DFT results

Formula; Symmetry; System; Theory; Remark; Result; observed
Mg4OSe3; R3m; -; PBEsol; -; calculated bandgap 1.27 eV; -
HfO2; Pca21; -1.5% biaxial strain in the (001) plane; CHGNet 0.3.0 (machine-learned potential); -; "E_strain 5.500 meV/atom; average in-plane normal stress (+ tensile, − compressive) -5.574 GPa"; -
monoclinic InSe; C2/m; -; LDA (VWN); doubtful: it includes the strain energy of another functional's geometry; relative energy vs. the P63/mmc polymorph 2.00 meV/atom; -
AlBP2; P-6m2; -; rVV10; doubtful: the gap is so narrow that the bands may be inverted; electron band mass 0.16 m0; -
Ni2CaSe4; Fd-3m; -; PBE; -; total magnetic moment per atom 0.24 μB/atom; -
NaLiFe2F6; Amm2; +2% uniaxial strain along [001]; LDA; -; largest local spin magnetic moment μ_spin 3.638 μ_B; -
KLiTa2O6; R3; -; PBE; doubtful; direction-averaged hole mass m_h (harmonic mean) 1.915 m0; -
MgPbSeTe; R3m; -; HSE06@PBE; -; calculated lowest direct band-gap energy E_dir 2.459 eV; -
RhO2; Fm-3m; -; PBEsol; -; atomic volume 9.5 Å³/atom; -
Tl2Ga2SbBi3; Pm; (001)-plane biaxial strain: -2.4%; PET-OMat-S (machine-learned potential); doubtful: it relaxed to a cell whose proportions differ from the given one's by over 8%; atomic volume 30.4 Å³/atom; -
rock-salt LiBr; Fm-3m; -; r2SCAN; -; atomic volume 20.3 Å³/atom; volume = 20.81 Å³/atom (diffraction)
Lu2CH2; I-4m2; -; PBEsol; without LO-TO splitting; highest phonon wavenumber at q = 0 (without LO–TO splitting) 1649 1/cm; -
Sn2HfSiO8; P2/m; -; SevenNet-l3i5 (machine-learned potential); without LO-TO splitting; highest phonon wavenumber at q = 0 (without LO–TO splitting) 799 1/cm; -
NiCoFe2; P4/mmm; -; revTPSS; -; "D(E) averaged from about 0.2 eV below to about 0.2 eV above E_F 1.119 states/eV per atom; near-E_F spin polarization -73.11 %; largest local spin magnetic moment μ_spin 2.744 μ_B"; -
WMo3SeTe7; P3m1; +3% uniaxial strain along [11-20]; HSE06@PBE; -; calculated lowest direct band-gap energy E_dir 1.032 eV; -
Ti4Al2CN; P-3m1; -; PBE; -; "a-axis lattice constant 3.034 Å; lattice constant c 13.66 Å; calculated density 4.142 g cm⁻³; average nearest-neighbor distance ⟨d_NN⟩ 2.284 Å"; Ti2AlC0.5N0.5 (alloy, hexagonal, P63/mmc): density = 4.2 g/cm³ (polycrystal, experimental density)
NbSnSe2Te2; -; sheet; PBEsol; doubtful; vacuum work function 4.97 eV; -
GeSiO4; P2; -1% uniaxial strain along [001]; rigid-ion Morse (force field); doubtful: the cell may not be fully relaxed; atomic volume 14.3 Å³/atom; -
Al2RuNi2Pt; P4mm; -; PET-OMat-S (machine-learned potential); -; formation enthalpy -0.42 eV atom⁻¹; -
Ga4AsSb2P; Pm; constrained to the In4AsSb2P lattice; PBE; doubtful; D(E) averaged from about 0.2 eV below to about 0.2 eV above E_F 0.099 states/eV per atom; -
ordered Sn0.125Si0.875; Cm; -; PET-OMAD-S (machine-learned potential); -; atomic volume 21.6 Å³/atom; -
ZnHg6S7; I-4m2; -; Stillinger-Weber (force field); -; atomic volume 24.3 Å³/atom; -
Mn2Ba3O8; R-3m; uniaxial [0001] strain of +1.5%, laterally clamped; PBEsol; -; "average nearest-neighbor distance ⟨d_NN⟩ 1.915 Å; shortest bond length from Mn to its first coordination sphere 1.678 Å; maximum distance from Mn to its first-shell neighbors 1.700 Å"; -
19H-SiC; P3m1; +0.75% biaxial strain in the (11-20) plane; r2SCAN; -; "a-axis lattice constant 3.093 Å; lattice constant c 48.20 Å; calculated density 3.184 g cm⁻³; average nearest-neighbor distance ⟨d_NN⟩ 1.889 Å; shortest bond length from C to its first coordination sphere 1.888 Å; maximum distance from C to its first-shell neighbors 1.906 Å"; "unstrained SiC (hexagonal, P63mc): density = 3.16 g/cm³; unstrained SiC (α, 19-layer, P3m1): a = 3.073, c = 47.75 Å"
Y2HfZrO7; Cm; -; PBE; doubtful: it includes the strain energy of another functional's geometry; formation enthalpy -3.53 eV atom⁻¹; -
ScNbGe2; Pmn21; -; PBE; -; atomic volume 17.8 Å³/atom; -
TaGaO4; P3121; -; LDA; -; electron band mass 0.67 m0; -
Ga5InP3As3; Pm; -1.5% uniaxial deformation along [100]; MACE-MPA-0 (machine-learned potential); -; "E_strain 1.607 meV/atom; uniaxial normal stress (compression negative) -1.468 GPa"; -
ordered Ga0.75Al0.25N; Pm; -; GW (G0W0@PBE); -; calculated bandgap 3.68 eV; Ga0.75Al0.25N (alloy, amorphous): optical gap = 4.1 eV (film, from transmission cutoff near 300 nm, UV-visible transmission)
TaNbTi2Si4; Pmmm; (010)-plane biaxial strain: +0.8%; PET-OMAD-S (machine-learned potential); -; atomic volume 15.1 Å³/atom; -
MoP; P63/mmc; -; PBE; -; "D(E) averaged from about 0.2 eV below to about 0.2 eV above E_F 0.445 states/eV per atom; average band velocity magnitude at E_F 5.805 10⁵ m/s"; -
Sn2ZnNi; P-3m1; (0001)-plane biaxial strain: -1%; PBE; without LO-TO splitting; highest phonon wavenumber at q = 0 (without LO–TO splitting) 210 1/cm; -